DFT results

With HSE06@PBE, we obtain for cubic perovskite NaTaO3 ((001) in-plane biaxial strain of +3%) a computed E_g^dir of 4.737 eV. In experiments on unstrained NaTaO3 (Pnma), the band gap is 3.91 eV. With HSE06@PBE, we obtain for α-GeTe (R3m) (+2.4% uniaxial strain along [0001], other dimensions held) (remark: doubtful: the step to a band edge, which was taken from another method's bands, may not hold here) a computed E_g^dir of 0.919 eV. Calculations on HInO2 (Pmn2_1) with DFT (PBE) yield a computed E_g^dir of 2.031 eV. In experiments on HInO2 (Pmn21), the optical gap is 3.7 eV (at an unstated temperature, by diffuse reflectance, on a powder). With DFT-LDA, we obtain for BiSeBr (Pnma) (-1.6% uniaxial strain along [100]) a computed E_g^dir of 1.452 eV. When BiSeBr (Pnma) is measured, the smallest direct gap is 1.54 eV (film, room-temperature photoluminescence peak). Calculations on ordered AlP0.5As0.5 (R3m) ((0001) in-plane biaxial strain of +0.5%) with DFT (PBE) yield a computed E_g^dir of 2.186 eV. Calculations on lithium zinc fluoride (LiZnF3) (Cmcm) (pressure: 8 GPa) with DFT (PBE) yield a computed E_g^dir of 4.849 eV. Calculations on SnAs2CSe5 (P3m1) with rev-vdW-DF2 (remark: doubtful: the gap is so narrow that the bands may be crossed or inverted) yield a computed E_g^dir of 0.092 eV. Calculations on RbBr2Cl (P4/mmm) with HSE06@PBE yield a computed E_g^dir of 2.888 eV.